compound; symmetry; case; experiment; functional; volume [Å³/atom]
Cu3Se2; No. 155; at 16 GPa; Cu3Se2 (P-421m) at ambient pressure: volume = 17.56 Å³/atom (diffraction); r²SCAN+SOC; 14.6
CsMnCl3; Pm-3m; +1.5% biaxial strain in the (001) plane; unstrained CsMnCl3 (R3m): volume = 28.11 Å³/atom (diffraction); PET-OMat-S (machine-learned potential); 27.9
C30H36Br2N2O4; P-1; -; volume = 9.52 Å³/atom (153 K, diffraction); rVV10; 9.2
Li6AsSb; No. 187; -; -; WC; 18.1
LiNbO3; No. 12; -; LiNbO3 (R3c): volume = 10.62 Å³/atom (300 K, diffraction); SevenNet-l3i5 (machine-learned potential); 12.5
Ba3ZnO4; No. 38; -; -; DFT-PBEsol; 21.4
Pb; Im-3m; -0.5% uniaxial strain along [001]; unstrained Pb (Fm-3m): volume = 30.32 Å³/atom (diffraction); DFT-PBEsol; 29.9
MgLaNi2Ga2; No. 164; +2.4% biaxial strain in the (0001) plane; -; SevenNet-l3i5 (machine-learned potential); 18.7
CaPdO3; P63/mmc; at 12 GPa; -; r²SCAN-L; 11.6
C14H8S2; No. 14; at 8 GPa; -; MACE-MPA-0+D3(BJ) (machine-learned potential); 8.6
PbPtO4; No. 10; -; -; DFT-PBEsol; 12.3
CuAg2O; C2/m; -; -; DFT (r2SCAN); 13.7